First-principles data

Calculations on MnTcSi$_2$ (space group #4) with DFT-PBEsol yield a volume of 12.3 Å³/atom.
With r2SCAN+rVV10, we obtain for Lu2HgTe4 (space group P2/m) a mass per unit volume of 7.48 g/cm³ and a cohesive energy of the solid of 3.90 eV/atom.
With LAK, we obtain for CaSr$_2$P$_2$ (space group #164) a formation energy from the elements of -1.25 eV/atom.
With r2SCAN with independent particles and HSE06's gap, where absorption reaches 1 per μm, we obtain for IrAsP (space group P21/c) (gap: HSE06, wavelength: 589, thickness: 500) (remark: by direct transitions alone, 0.50 eV above the indirect gap) a photon energy at α = 1 × 10⁴ cm⁻¹ of 1.83 eV.
With DFT (r2SCAN), we obtain for Mn$_2$Li$_4$P$_3$ (space group #5) a mass per unit volume of 2.63 g/cm³, an E$_{hull}$ (compound itself excluded from the hull) of 39 meV per atom, a cohesive energy of the solid of 3.27 eV/atom and a total density of states (TDOS) at E$_F$ of 0.21 per eV per atom.
With DFT-PBE, we obtain for TiNiSi-type OsNbSi a volume of 15.1 Å³/atom.
With DFT-PBE, we obtain for RbGd2F7 (space group R-3m) a volume of 17.3 Å³/atom.
Calculations on Cu$_3$AgLu$_4$O$_{12}$ (space group #6) with PET-MAD yield a MLIP-predicted thermal pressure coefficient αK_T at 300 K of 3.52 MPa/K.
Calculations on OsCrSr$_3$O$_7$ (space group #107) with DFT (r2SCAN) yield a formation energy from the elements of -2.49 eV/atom.
Calculations on Tl2Te3 (space group Immm) with r2SCAN+rVV10 yield a formation energy from the elements of -0.21 eV/atom. Experiment gives Tl2Te3 (C2/c) a formation enthalpy of -90.2 kJ/mol (at 298 K, by electromotive force measurements).
With r2SCAN+rVV10, we obtain for Ba2ScVO6 (space group Fm-3m) a volume of 12.9 Å³/atom.
Calculations on MnSb$_2$F$_{12}$ (space group #2) with DFT-PBE yield a formation energy from the elements of -2.27 eV/atom.